{"compound": "SnSi3C2Ge2", "space_group": "Pmm2", "system": "Bi substituting for Ge (2-fold site), under +3% of biaxial strain in the (001) plane (on the ordered crystal's own axes), 12.5% Bi", "method": "GGA-PBEsol", "lattice constant a [Å]": 3.222, "lattice constant b [Å]": 8.071, "lattice constant c [Å]": 5.406, "mean distance from the doped site to its 2 nearest neighbours [Å]": 2.688, "change in volume per atom [%]": 2.488}
{"compound": "CaBe2As2", "space_group": "P-3m1", "method": "r²SCAN", "lattice constant a [Å]": 3.879, "lattice constant c [Å]": 6.798, "measured": "a = 3.876 Å (Guinier powder X-ray diffraction)"}
{"compound": "GeBi2I2", "space_group": "R-3m", "method": "PBE+D3(BJ)", "lattice constant a [Å]": 4.302, "lattice constant c [Å]": 31.37, "density [g/cm³]": 7.375, "mean distance to the nearest neighbour [Å]": 3.058, "mean spacing of the layers [Å]": 10.46}
{"compound": "ordered In0.5Ga0.5As", "space_group": "P3m1", "system": "Se_As defect (next to 1 Ga and 3 In), 1/18 substitution", "method": "GGA-PBE", "lattice constant a [Å]": 4.235, "lattice constant c [Å]": 6.934, "mean distance from the doped site to its 4 nearest neighbours [Å]": 2.707, "change in volume per atom [%]": 0.753}
{"compound": "Ca2AuAs", "space_group": "Immm", "system": "Na_Ca defect, with 12.5% sodium and -3% equibiaxial strain parallel to (110) in the ordered crystal's frame", "method": "GGA-PBEsol", "lattice constant a [Å]": 4.904, "lattice constant b [Å]": 5.138, "lattice constant c [Å]": 6.936, "mean distance from the doped site to its 14 nearest neighbours [Å]": 3.266, "change in volume per atom [%]": -0.301}
{"compound": "In2Ga5P7", "space_group": "Imm2", "method": "r²SCAN", "lattice constant a [Å]": 3.940, "lattice constant b [Å]": 27.73, "lattice constant c [Å]": 5.566}
{"compound": "ordered Hf0.6Zr0.4N", "space_group": "Immm", "method": "GGA-PBEsol", "lattice constant a [Å]": 3.192, "lattice constant b [Å]": 4.517, "lattice constant c [Å]": 16.00}
{"compound": "LiBaP", "space_group": "P31m", "system": "Se_P defect (next to 3 Ba and 6 Li), 1/9 substitution", "method": "GGA-PBEsol", "lattice constant a [Å]": 7.535, "lattice constant c [Å]": 4.553, "mean distance from the doped site to its 9 nearest neighbours [Å]": 3.084, "change in volume per atom [%]": 0.225}
{"compound": "gallium monosulfide", "space_group": "R-3m", "system": "Sn_Ga defect, 1/14 substitution", "method": "PBE+D3(BJ)", "lattice constant a [Å]": 3.656, "lattice constant c [Å]": 23.19, "mean distance from the doped site to its 4 nearest neighbours [Å]": 2.631, "change in volume per atom [%]": 2.469}
{"compound": "Zr4CN3", "space_group": "R-3m", "system": "Hf_Zr defect (next to 3 C and 3 N), 1/16 substitution", "method": "GGA-PBE", "lattice constant a [Å]": 3.272, "lattice constant c [Å]": 32.05, "mean distance from the doped site to its 6 nearest neighbours [Å]": 2.305, "change in volume per atom [%]": -0.239}
{"compound": "HfTaC2", "space_group": "P4/mmm", "system": "O_C defect (next to 2 Hf and 4 Ta), 1/16 substitution", "method": "r²SCAN", "lattice constant a [Å]": 3.226, "lattice constant c [Å]": 4.513, "mean distance from the doped site to its 6 nearest neighbours [Å]": 2.389, "change in volume per atom [%]": 0.269}
{"compound": "RuIr", "space_group": "P-6m2", "method": "LDA", "lattice constant a [Å]": 2.697, "lattice constant c [Å]": 4.277}
{"compound": "beta-YPS", "space_group": "C2/m", "system": "Ga_Si defect, doped with 12.5% gallium", "method": "r²SCAN", "lattice constant a [Å]": 6.875, "lattice constant b [Å]": 9.088, "lattice constant c [Å]": 4.763, "mean distance from the doped site to its 4 nearest neighbours [Å]": 1.815, "change in volume per atom [%]": 1.573}
{"compound": "TiMoIr3Co3", "space_group": "Pm", "system": "Ru_Ir defect (site 1 of 3), doped with 16.7% ruthenium", "method": "GGA-PBE", "lattice constant a [Å]": 5.336, "lattice constant b [Å]": 4.258, "lattice constant c [Å]": 5.319, "mean distance from the doped site to its 12 nearest neighbours [Å]": 2.648, "change in volume per atom [%]": -0.317}
{"compound": "lanthanum monoselenide", "system": "(110) thin film, slab thickness of about 8 Å", "method": "GGA-PBEsol", "lattice constant a [Å]": 4.257, "lattice constant b [Å]": 6.020, "mean distance to the nearest neighbour [Å]": 2.948, "height between the outermost atoms [Å]": 6.539}
{"compound": "FeMnSSe", "space_group": "R3m", "method": "GGA-PBEsol", "lattice constant a [Å]": 3.482, "lattice constant c [Å]": 16.42, "density [g/cm³]": 6.407, "mean distance to the nearest neighbour [Å]": 2.337, "shortest distance between two atoms [Å]": 2.179}
{"compound": "ZnCr2S4", "space_group": "I41/amd", "system": "Ga substituting for Zn, 1 in 4", "method": "GGA-PBE", "lattice constant a [Å]": 7.088, "lattice constant c [Å]": 10.02, "mean distance from the doped site to its 4 nearest neighbours [Å]": 2.353, "change in volume per atom [%]": -0.381}
{"compound": "ordered W0.5Mo0.5SSe", "space_group": "P3m1", "method": "r2SCAN+D3(BJ)", "lattice constant a [Å]": 3.233, "lattice constant c [Å]": 12.67}
{"compound": "HfTiSe4", "system": "La substituting for Hf in a sheet, 1 in 6", "method": "r²SCAN", "lattice constant a [Å]": 3.712, "lattice constant b [Å]": 6.444, "height between the outermost atoms [Å]": 3.336, "mean distance from the doped site to its 6 nearest neighbours [Å]": 2.930, "change in area per atom [%]": 2.166}
{"compound": "Zr10Al3Sb3", "space_group": "P-62m", "system": "Ge_Al defect, 1/6 substitution", "method": "GGA-PBE", "lattice constant a [Å]": 8.363, "lattice constant c [Å]": 5.722, "mean distance from the doped site to its 11 nearest neighbours [Å]": 3.037, "change in volume per atom [%]": -0.398}
{"compound": "Ga3AlN4", "space_group": "Pm", "method": "GGA-PBEsol", "lattice constant a [Å]": 5.145, "lattice constant b [Å]": 3.166, "lattice constant c [Å]": 5.481}
{"compound": "hafnium(IV) chloride", "space_group": "P2/c", "method": "r2SCAN+D3(BJ)", "lattice constant a [Å]": 6.287, "lattice constant b [Å]": 7.317, "lattice constant c [Å]": 6.169, "density [g/cm³]": 3.964, "mean distance to the nearest neighbour [Å]": 2.368, "β of the conventional cell [°]": 109.0, "measured": "a = 6.327, b = 7.377, c = 6.2 Å (diffraction, on the paper's own axes), density 3.9 g/cm³"}
{"compound": "TaMoCo3Ni3", "space_group": "Amm2", "system": "Ti_Ta defect, 1/4 substitution", "method": "GGA-PBEsol", "lattice constant a [Å]": 4.085, "lattice constant b [Å]": 5.065, "lattice constant c [Å]": 8.792, "mean distance from the doped site to its 12 nearest neighbours [Å]": 2.530, "change in volume per atom [%]": -0.622}
{"compound": "VWCN", "space_group": "R3m", "system": "O substituting for N, 14.3% O", "method": "GGA-PBEsol", "lattice constant a [Å]": 3.011, "lattice constant c [Å]": 14.75, "mean distance from the doped site to its 6 nearest neighbours [Å]": 2.332, "change in volume per atom [%]": 0.244}